Simulation summary

Crystal  Symmetry  Theory  Remark  Formation energy [eV/atom]  measured
MgScNi4  F-43m, #216  OFR2  doubtful: it includes the strain energy of another functional's geometry  -0.4  -
ordered InP0.875As0.125  P3m1, #156  optB86b-vdW  doubtful: it includes the strain energy of another functional's geometry  -0.2  -
TaPd3  P63/mmc, #194  r²SCAN+rVV10  -  -0.5  TaPd3 (I4/mmm): formation enthalpy = -144.4 kJ/mol (direct synthesis calorimetry at 1473 K)
ordered SnS1.5Te0.5  Pmn21, #31  PET-OMat-S (machine-learned potential)  doubtful: it includes the strain energy of another functional's geometry  -0.3  -
In3GaSb4  I-42m  MACE-MPA-0 (machine-learned potential)  -  -0.1  -
ordered Cd0.5Zn0.5Au  P4/mmm, #123  HSE  -  -0.2  -
ordered PbGe0.5Si0.5O4  C2/m, #12  GGA-PBEsol  -  -1.4  -
NaCP  Cc, #9  HSE  -  0.7  -
B5N2P2As  Imm2, #44  MACE-MPA-0 (machine-learned potential)  doubtful: it relaxed to a cell whose proportions differ from the given one's by over 8%  -0.3  -
Zr2InZn6  P6/mmm, #191  SG4  -  -0.2  -
Ba2TlAlO5  Imma  SCAN+rVV10  doubtful: it includes the strain energy of another functional's geometry  -2.6  -
BAl2As3  P3m1  rSCAN  doubtful: it includes the strain energy of another functional's geometry  -0.3  -
CaMgPtGe2  I-4m2  WC  doubtful: it includes the strain energy of another functional's geometry  -0.7  -
Hg3Ga3S3Te2Se  P31m, #157  rVV10  -  -0.3  -
Sr2Ca2P2S  I4/mmm, #139  GGA-PBEsol  -  -1.2  -
Cd2InN  R-3m, #166  OFR2  -  0.3  -